r²SCAN+U+rVV10 fit to orders gives Fe$_3$O$_2$Br$_5$ [No. 44] (transition: Néel) a Curie-Weiss temperature by the fit to orders of -1084 K.
r²SCAN+rVV10 predicts that ReTcBr$_8$ [No. 3] has a largest atomic moment of 1.92 μB, a magnetisation of 0.00 T and a lead of parallel spins over the best other order of -46 meV per magnetic atom.
PBE predicts that LuReO$_2$N$_2$ [No. 63] has a density of 7.37 g/cm³, an energy above competing phases of 214 meV/atom and a cohesive energy of 6.25 eV/atom.
r2SCAN gives strontium metavanadate [No. 12] a computed band gap of 3.1 eV.
r²SCAN+U predicts that Fe$_2$VO$_5$ [No. 15] has a computed least direct gap of 1.12 eV.
r²SCAN+U predicts that Ac$_2$NiCoO$_6$ [No. 87] has a largest atomic moment of 2.77 μB and a magnetisation of 0.48 T.
HSE06 predicts that PbAl$_2$O(BO$_3$)$_2$ [No. 155] has an energy of formation of -2.6 eV per atom.
r2SCAN gives CsCl-type HfCo a volume of 16 Å³ per atom. As measured, it has a volume of 15.84 Å³/atom (diffraction).
HSE06 gives YAgZn$_2$Te$_4$ [No. 156] a computed least direct gap of 1.98 eV.
PBE predicts that sodium bismuth sulfide [No. 166] has a density of 5.02 g/cm³, an energy above competing phases of -101 meV/atom and a cohesive energy of 3.19 eV/atom.
PBE predicts that Ni$_2$Al$_2$Si [No. 164] has an energy of formation of -0.6 eV per atom.
r2SCAN gives B$_5$C$_2$ [No. 5] a volume of 7 Å³ per atom.
r2SCAN gives CsMnSeS [No. 71] a net moment of 0.0 μB per atom.
r2SCAN predicts that gamma′-Fe$_3$NiN has a density of 7.47 g/cm³, an energy above competing phases of 54 meV/atom, a cohesive energy of 4.74 eV/atom and a states at Fermi level of 0.73 per eV per atom.
r²SCAN+rVV10 gives Mn$_2$CrCl$_7$ [No. 166] an energy of formation of -1.5 eV per atom.
r²SCAN+rVV10 gives RbMo3Te3 [P63/m] a density of 6.50 g/cm³, an energy above competing phases of -90 meV/atom and a cohesive energy of 4.35 eV/atom.